We ran G0W0 from r2SCAN on rhombohedral perovskite caesium germanium bromide (gap: G0W0, wavelength: 1550, thickness: 500) and found that its calculated G0W0 band gap to which the spectrum is shifted is 2.20 eV.
We ran r²SCAN on Ba2BiNbO6 (Fm-3m) and found that its E_form is -2.7 eV atom⁻¹.
When GeNaO5Ta (C2/c) is calculated with G0W0 from r2SCAN (with r2SCAN's spin-orbit coupling added), the calculated lowest direct G₀W₀ quasiparticle gap including SOC is 5.91 eV and the calculated difference between the direct and fundamental band gaps (G0W0+SOC) is 0.03 eV.
When NbOSb3Sr3 (Pnma) is calculated with r2SCAN+rVV10 with independent particles and HSE06's gap, at long wavelengths, the long-wavelength birefringence in the independent-particle approximation is 0.518 and the n(0) (IPA) is 3.07.
When B2 PtTi is calculated with r²SCAN, the density ρ is 12.77 g/cm^3, the formation energy with respect to competing phases is 171 meV atom⁻¹, the cohesive energy is 6.00 eV atom⁻¹ and the Fermi-level density of states is 1.25 per eV per atom.
We ran r2SCAN+rVV10 on GaSn2Br5 (P21/c) and found that its E_form is -0.7 eV atom⁻¹.
When magnesium aluminum oxide (R32) is calculated with r²SCAN, the ε∞ is 2.27, the minimum optical phonon frequency at q = 0 is 75 1/cm and the highest Γ-point phonon frequency including LO–TO splitting is 1110 1/cm. When MgAl2O4 (Fd-3m) is measured, the electronic permittivity is 2.77 (300 K, infrared reflectance).
We ran r²SCAN on LuNaO2 (R-3m) and found that its ε∞ is 3.42, its minimum optical phonon frequency at q = 0 is 137 1/cm and its highest Γ-point phonon frequency including LO–TO splitting is 556 1/cm.
When AsBa3K3P2 (Imm2) is calculated with r2SCAN+rVV10, the magnetization M is 0.0 μB/atom.
When zinc tellurite (P63) is calculated with r²SCAN, the magnetization M is 0.0 μB/atom.
We ran r2SCAN+D4 on diarsenic trisulfide (C2) and found that its E_form is -0.2 eV atom⁻¹. When As2S3 (amorphous) is measured, the formation enthalpy is -66.9 kJ/mol (298.15 K).
When AcB6 (Pm-3m) (wavelength: 555, thickness: 10) is calculated with PBEsol, from the optical spectrum, the ħω_p (Drude) is 5.86 eV.
When Sr(OH)2 (P-3m1) is calculated with HSE06, the calculated band-gap energy is 5.6 eV.
When AsCaPZn2 (P2/m) is calculated with r²SCAN, the E_form is -0.8 eV atom⁻¹.
We ran r²SCAN on LiMg2Ru (Fm-3m) and found that its imaginary part of the interband dielectric function averaged over 800–2500 nm is 41.3, its average C_abs/V of a small sphere in water (λ = 700–1350 nm) is 6.0 μm² per μm³ and its average C_abs/V of a small sphere in water (λ = 400–700 nm) is 18.8 μm² per μm³.
When CuNaO (I4/mmm) is calculated with r²SCAN (remark: without LO-TO splitting), the highest optical phonon frequency at Γ is 605 1/cm.